Computed values

PBEsol+U predicts that tetragonal AgCuSe4SiZn [#82] (-0.5% (100) biaxial strain) has a computed minimum direct band gap of 0.540 eV.

hybrid DFT (HSE06) gives hexagonal MoTe2 a computed minimum direct band gap of 1.407 eV. Experimentally, it has a smallest direct gap of 1.03 eV (room-temperature photoluminescence).

DFT (PBEsol) predicts that tetragonal AsLaO4 [#141] (in the unit cell of LaVO4) has a computed minimum direct band gap of 4.062 eV.

PBEsol+D4 gives AgCl6Cs2In double perovskite [#225] a computed minimum direct band gap of 0.763 eV.

RS-DDH predicts that tetragonal LiNaTe [#131] has a computed minimum direct band gap of 3.714 eV.

hybrid DFT (HSE06) predicts that tetragonal AsGa2Sb [#115] (+2.25% (001) biaxial strain) has a computed minimum direct band gap of 0.578 eV. Experimentally, unstrained GaAs0.5Sb0.5 (alloy, F-43m) has a band gap of 0.81 eV.

hybrid DFT (HSE06) gives Li4AgCl5 [R3m] (+1% uniaxial strain along [1-100]) a computed minimum direct band gap of 4.213 eV.

hybrid DFT (HSE06) predicts that LiNbPtCd [F-43m] (on the lattice of LiNbPtZn) has a computed minimum direct band gap of 1.411 eV.

GW (G₀W₀@HSE06) gives rhombohedral Al2O6SnZn [#146] a computed minimum direct band gap of 5.552 eV.

r2SCANh gives monoclinic GeIn4O8 [#12] a computed minimum direct band gap of 2.778 eV.

hybrid DFT (HSE06) predicts that monoclinic CsHTe [#11] has a computed minimum direct band gap of 3.386 eV.

DFT (PBEsol) gives BeZnTe2 [I-42d] a computed minimum direct band gap of 2.010 eV.

DSH+SOC predicts that rhombohedral InLaSe2 [#160] (in the unit cell of YInSe2) has a computed minimum direct band gap of 1.637 eV.

DFT (r2SCAN) predicts that tetragonal BrFRb [#139] (in the unit cell of RbIF) has a computed minimum direct band gap of 2.417 eV.

hybrid DFT (HSE06) predicts that triclinic GaKS3SeSn [#1] has a computed minimum direct band gap of 3.091 eV.

hybrid DFT (HSE06) gives monoclinic AlGaInP4Y [#6] a computed minimum direct band gap of 1.964 eV and an orientationally averaged effective hole mass (harmonic average) of 0.828 m₀.